Computed values

Q: What does HSE06 hybrid DFT give for Li2GeSSe2 [Imm2]?
A: The theoretical direct band gap is 1.285 eV.

Q: What does r2SCAN meta-GGA give for trigonal CsScS2 [P-3m1]?
A: The theoretical direct band gap is 2.429 eV.

Q: What does GGA-PBEsol give for Y2In2AlN5 [R-3m]?
A: The theoretical direct band gap is 1.624 eV.

Task: estimate the HSE03 result for SiSe2 [I-42d] (+2.4% biaxial strain in the (001) plane).
Answer: theoretical direct band gap 3.356 eV

Q: What does HSE06 hybrid DFT give for chalcopyrite CuAlTe2 (pressurized to 1.5 GPa)?
A: The theoretical direct band gap is 2.232 eV.
As measured, CuAlTe2 (I-42d) at ambient pressure has a band gap of 2.06 eV.

Q: What does HSE06 hybrid DFT give for tetragonal YSc2Ga2N5 [I4/mmm]?
A: The theoretical direct band gap is 1.283 eV and the hole effective mass (harmonic mean over directions) is 0.351 m_0.

Q: What does GLLB-SC give for monoclinic Ge3O4 [P2_1/c] (+1.5% strain along [001], no Poisson relaxation)?
A: The theoretical direct band gap is 4.044 eV.

Task: estimate the DFT-LDA result for triclinic B6N2P2SbAs [P1].
Answer: theoretical direct band gap 0.936 eV

Q: What does HSE06 hybrid DFT give for monoclinic Sb2SO6 [C2/c]?
A: The theoretical direct band gap is 4.535 eV.

Task: estimate the GGA-PBEsol result for anatase HfO2 [I4_1/amd] (-1% axial strain in the [001] direction).
Answer: theoretical direct band gap 4.600 eV
In the lab, unstrained HfO2 (phase not stated) shows a smallest direct gap of 5.9 eV.

Task: estimate the HISS result for SrTiO3 [R-3].
Answer: theoretical direct band gap 6.201 eV
Measurements on SrTiO3 (cubic perovskite) find a smallest direct gap of 3.75 eV (Γ-Γ).

Q: What does HISS give for zircon ScVO4 (pressurized to 4 GPa)?
A: The theoretical direct band gap is 5.090 eV.
In the lab, ScVO4 (I41/amd) at ambient pressure shows an optical gap of 3.49 eV (77 K, lowest band of the luminescence excitation spectrum).